Calculated properties

FeGe$_3$ (P$\bar{1}$), neutral Ge monovacancy (site 3 of 3), 32-atom cell, Fe-rich growth conditions
functional: HSE06 hybrid DFT
remark: doubtful: it includes the strain energy of another functional's geometry
formation energy: 2.07 eV

InGa$_3$Al$_2$As$_2$Sb$_4$ (P1)
functional: MS2
remark: doubtful: it includes the strain energy of another functional's geometry
energy of mixing from Ga2AlAsSb2 and In2AlAsSb2 in the Cm structure: -0.911 meV/atom

Zr$_2$Cu$_2$P$_3$ (P$\bar{1}$)
functional: HISS
density of states within about 0.4 eV of the Fermi level: 0.266 states/eV per atom

Ba$_2$SrAlO (P4/mmm)
functional: r2SCAN+rVV10
formation energy: -1.26 eV/atom

Ni$_5$PbAs (P4/mmm)
functional: r2SCAN+rVV10
volume: 13.1 Å³/atom

Hf$_3$S$_3$Se$_2$Te (R3), ultrathin sheet, 1L
functional: LDA+SOC
calculated band gap: 0.23 eV

Ba$_4$InO, film with its surfaces parallel to the (001) planes, around 9 Å in thickness, indices relative to the ordered structure's axes
functional: HSEsol
remark: doubtful: this k-mesh is coarse for a metal
work function: 2.08 eV

WB$_4$ (Immm)
functional: r2SCAN meta-GGA
volume: 8.5 Å³/atom
measured: WB4 (P63/mmc): volume = 7.42 Å³/atom (diffraction)

La$_2$PbTiO$_6$ (R3), Bi atom occupying a Pb lattice site, substituted fraction x = 1/4
functional: r2SCAN+rVV10
substitution energy: 1.08 eV

Ca$_2$PbBr$_6$(10$\bar{1}$1) surface (P$\bar{3}$1m), 9.0 Å thick film
functional: GGA-PBEsol
surface energy: 0.18 J/m2

In2AsSb (P1), neutral As vacancy (site 2 of 2), 32-atom cell
functional: HSE06 hybrid DFT
remark: doubtful
net spin moment of the cell: 0.250 μB
largest spin moment on one atom: 0.027 μB

ZrIr$_2$Pd (P4/mmm), neutral Pd monovacancy, 32-atom supercell, referenced to the pure elements
functional: r2SCAN meta-GGA
remark: doubtful
formation energy: 2.58 eV